Simulation summary

PET-OMat-S (machine-learned potential) gives SrCuPtGe2 (strontium copper platinum germanide) (I-4m2, no. 119) a second-order elastic constant C44 of 7.24 GPa, a ν_VRH of 0.395, a speed of sound (longitudinal, polycrystalline) of 3.416 km s⁻¹, a S-wave velocity of the polycrystalline material of 1.423 km s⁻¹ and an elastic Debye temperature θD of 177.2 K. DFT-PBEsol gives Ga4Bi3As (gallium bismuth arsenide) (R3m, no. 160) a volume per atom of 29 Å³ per atom. hybrid DFT (HSE06) predicts that intermetallic Nb3Rh (Fm-3m, no. 225) has a volume per atom of 16 Å³ per atom. Experimentally, Nb3Rh (Pm-3n) has a volume of 16.73 Å³/atom (diffraction). DFT (r2SCAN) gives intermetallic AlZr (P4/nmm, no. 129) a volume per atom of 19 Å³ per atom. r²SCAN+D3(BJ) predicts that trigonal Se (P3121, no. 152) (biaxially strained by -2% in the (0001) plane) has a unit-cell edge length a of 4.230 angstrom, a calculated density of 5.008 g/cc and a strain component in the direction normal to (0001) of 0.948 %. Experiment gives unstrained Se (P3121) a = 4.36, c = 4.95 Å (298 K, crystalline). Experiment gives unstrained Se (α, blue, hexagonal, P3121) a density of 4.79 g/cm³ (293 K). DFT-PBEsol predicts that LaIrH6 (R-3m) has a hole conductivity effective mass (directional harmonic mean) of 0.424 mₑ, an isotropic shear modulus μ (Hill approximation) of 48.86 GPa, a Young's modulus (Voigt–Reuss–Hill average) of 120.4 GPa, a second-order elastic constant C11 of 156.3 GPa and a second-order elastic constant C12 of 40.95 GPa. r²SCAN+D3(BJ)-ATM predicts that SrSnF6 (strontium tin fluoride) (P312, no. 149) (applied [11-20]–[1-100] shear of +5.4%) has a lowest ω_opt(Γ) (< 0 if imaginary) of 44.41 cm^-1, an ε∞ (isotropic average) of 1.992 and a static refractive index n(0) averaged over directions of 1.411. DFT (r2SCAN) predicts that B19 IrW (biaxially strained by -0.75% in the (010) plane) has a volume per atom of 15 Å³ per atom. Experiment gives unstrained IrW (Pmma) a volume of 14.78 Å³/atom (diffraction). r²SCAN+SOC gives In2B3N2Sb3 (Imm2, no. 44) (remark: doubtful) a density of states within about 0.2 eV of the Fermi energy of 0.261 states/eV per atom. DFT-PBEsol gives cubic BAs (uniaxial strain ∥ [001]: +3%) (remark: without LO-TO splitting) a highest-frequency Γ mode without LO–TO splitting of 679 cm^-1. In experiments on unstrained BAs (zinc blende, F-43m), the highest zone-centre phonon is 697.7 cm⁻¹ (single crystal, Raman spectroscopy). DFT (r2SCAN) predicts that Al4PNSb2 (Amm2, no. 38) has a density of states within about 0.2 eV of the Fermi energy of 0.201 states/eV per atom. DFT-PBEsol gives GaIn2BSb4 (Pmm2, no. 25) a volume per atom of 28 Å³ per atom. DFT (LDA) gives Co2NiFe3 (C2/m) a net magnetic moment μ of 1.9 μB per atom. DFT-PBEsol predicts that GaAl3P2As2 (Pmm2) (at 1.5 GPa) has a volume per atom of 21 Å³ per atom. TPSSh predicts that AlGa2BAs4 (P3m1, no. 156) has a calculated direct band gap of 0.525 eV. SOGGA predicts that TiZrSb (titanium zirconium antimonide) (I4/mmm, no. 139) has a volume per atom of 20 Å³ per atom. DFT-PBEsol gives ordered PtAl0.75Ga0.25Ge (P-43m, no. 215) (remark: doubtful) a density of states within about 0.4 eV of the Fermi energy of 0.307 states/eV per atom. DFT-PBEsol predicts that Zn5MgS6 (zinc magnesium sulfide) (C2/m, no. 12) has an elastic Debye temperature θD of 387.3 K. DFT-PBEsol predicts that TaNb3Ni2 (Amm2) has a volume per atom of 15 Å³ per atom. DFT-PBEsol gives ScC3O6H3 (R3m, no. 160) an isotropic shear modulus μ (Hill approximation) of 36.32 GPa, a Young's modulus (Voigt–Reuss–Hill average) of 96.10 GPa, a second-order elastic constant C11 of 162.5 GPa, a second-order elastic constant C12 of 93.43 GPa and a second-order elastic constant C13 of 49.33 GPa. PET-OMAD-S (machine-learned potential) predicts that MgHfO3 (magnesium hafnium oxide) (R3c, no. 161) has a second-order elastic constant C44 of 98.72 GPa, a ν_VRH of 0.265, a speed of sound (longitudinal, polycrystalline) of 6.205 km s⁻¹, a S-wave velocity of the polycrystalline material of 3.510 km s⁻¹ and an elastic Debye temperature θD of 518.4 K. Hartree-Fock gives ordered Mg0.2Cd0.8S0.4Se0.6 (R3m, no. 160) (-4.5% axial strain along [0001] at fixed cross-section) a calculated direct band gap of 7.877 eV. DFT (r2SCAN) gives intermetallic CuInSn (R-3m, no. 166) a phonon-limited basal-plane resistivity at 300 K of 8.618 μΩ cm, a phonon-induced electrical resistivity in the c direction at 300 K of 8.094 μΩ cm, a λ of 0.401 and an electronic mean free path ℓ at 300 K of 13.79 nm. DFT-PBEsol predicts that SrPtWO6 (P312) has a second-order elastic constant C13 of 69.87 GPa, a second-order elastic constant C33 of 101.0 GPa, a second-order elastic constant C44 of 39.63 GPa, a ν_VRH of 0.330, a speed of sound (longitudinal, polycrystalline) of 4.546 km s⁻¹ and a S-wave velocity of the polycrystalline material of 2.290 km s⁻¹. DFT-PBEsol gives PbGe4 (lead germanide) (R3m, no. 160) a lowest ω_opt(Γ) (< 0 if imaginary) of 25.24 cm^-1. DFT-PBEsol gives InRh2NiC (P4/mmm) a volume per atom of 13 Å³ per atom. hybrid DFT (HSE06) predicts that intermetallic ZrTiZn (P4/nmm, no. 129) has a calculated energy band gap of 0.0 eV. DFT (r2SCAN) predicts that La4Sn3PbO4 (I4mm) has a volume per atom of 24 Å³ per atom. hybrid DFT (HSE06) predicts that ScRhPt2 (P4/mmm) (+1% uniaxial strain along [100]) has a volume per atom of 15 Å³ per atom. r²SCAN+rVV10 predicts that full-Heusler AlCo2Mn (biaxially strained by +1.2% in the (111) plane) has a density of states within about 0.2 eV of the Fermi energy of 0.600 states/eV per atom, a mean Fermi velocity ⟨vF⟩ of 1.885 10⁵ m/s, a spin polarisation in the vicinity of the Fermi level of 23.94 %, a largest local spin magnetic moment μ_spin of 2.935 μ_B, an E_strained − E_unstrained of 4.877 meV atom⁻¹ and a mean in-plane normal stress in the tension-positive convention of 5.466 GPa. MACE-MPA-0+D3(BJ) (machine-learned potential) gives GaTlO2Cl2 (C2/c, no. 15) an isotropic shear modulus μ (Hill approximation) of 17.99 GPa, a Young's modulus (Voigt–Reuss–Hill average) of 45.48 GPa, a highest Γ-point phonon frequency of the simulation cell of 625.8 cm^-1, an enthalpy of mixing ΔH_mix from the Pmmn end members TlOCl and GaOCl of 24.27 meV atom⁻¹ and a ν_VRH of 0.264. hybrid DFT (HSE06) predicts that C54 TiGe2 (Fddd) (-1.5% uniaxial strain along [001], other dimensions held) (remark: without LO-TO splitting) has a highest-frequency Γ mode without LO–TO splitting of 345 cm^-1.